First-principles data

We ran DFT-r2SCAN on monoclinic Zr2CeCN2 [No. 12] and found that its volume is 13.6 Å³/atom.
We ran DFT-r2SCAN on monoclinic BaPbAl4O14B4 [No. 11] and found that its volume is 12.6 Å³/atom.
When monoclinic Mo2TlO5 [No. 12] is calculated with DFT-r2SCAN, the volume is 13.4 Å³/atom.
When cubic Ir3Cr [No. 221] is calculated with DFT-r2SCAN, the volume is 13.8 Å³/atom.
When orthorhombic WTa2C3 [No. 71] is calculated with DFT-r2SCAN, the volume is 10.8 Å³/atom.
We ran r2SCAN+rVV10 on monoclinic SrRaSi2N4 [No. 14] and found that its volume is 14.8 Å³/atom.
When monoclinic PtCo3Ag3O8 [No. 10] (ISPIN = 1) is calculated with r2SCAN+U+rVV10, the volume is 11.1 Å³/atom.
When rhombohedral Nb3CsO6 [No. 148] is calculated with r2SCAN+rVV10, the volume is 16.9 Å³/atom.
We ran r2SCANh on monoclinic Ta3SnY8O21 [No. 5] and found that its volume is 13.3 Å³/atom.
As measured, MoBaO4 (I41/a) has a volume of 16.67 Å³/atom (298 K, diffraction). When tetragonal MoBaO4 is calculated with DFT-r2SCAN, the volume is 16.8 Å³/atom.
When tetragonal Ba2SiAs4 [No. 122] is calculated with r2SCAN+rVV10, the volume is 28.6 Å³/atom.
When triclinic YNdBI2Br6 [No. 1] is calculated with DFT-r2SCAN, the volume is 42.3 Å³/atom.
We ran DFT-r2SCAN on hexagonal MoNbSi [No. 189] and found that its volume is 15.4 Å³/atom.
We ran DFT-r2SCAN on hexagonal HfSc2N3 [No. 194] and found that its volume is 11.4 Å³/atom.
When tetragonal Ta2AgLaO7 [No. 91] is calculated with DFT-r2SCAN, the volume is 13.4 Å³/atom.
When cubic ZnRh2Ge [No. 225] is calculated with DFT-r2SCAN, the volume is 13.5 Å³/atom.
We ran DFT-r2SCAN on orthorhombic SiSbAs [No. 55] and found that its volume is 27.6 Å³/atom.
When monoclinic PbBaSe2 [No. 15] is calculated with DFT-r2SCAN, the volume is 34.1 Å³/atom.
We ran r2SCAN+rVV10 on monoclinic AlNdBa2O5 [No. 4] and found that its volume is 16.5 Å³/atom.
When monoclinic Ra5PS3 [No. 10] is calculated with r2SCAN+rVV10, the volume is 41.7 Å³/atom.
When triclinic WMgCaBaO6 [No. 1] is calculated with DFT-r2SCAN, the volume is 12.5 Å³/atom.
We ran DFT-r2SCAN on orthorhombic Sn6Zr18Si3O [No. 38] (ISPIN = 1) and found that its volume is 21.4 Å³/atom.
We ran DFT-r2SCAN on rhombohedral RhCdO3 [No. 148] and found that its volume is 12.1 Å³/atom.
In the lab, Na2O (Fm-3m) shows a volume of 14.25 Å³/atom (diffraction). When antifluorite Na2O is calculated with DFT-r2SCAN, the volume is 13.7 Å³/atom.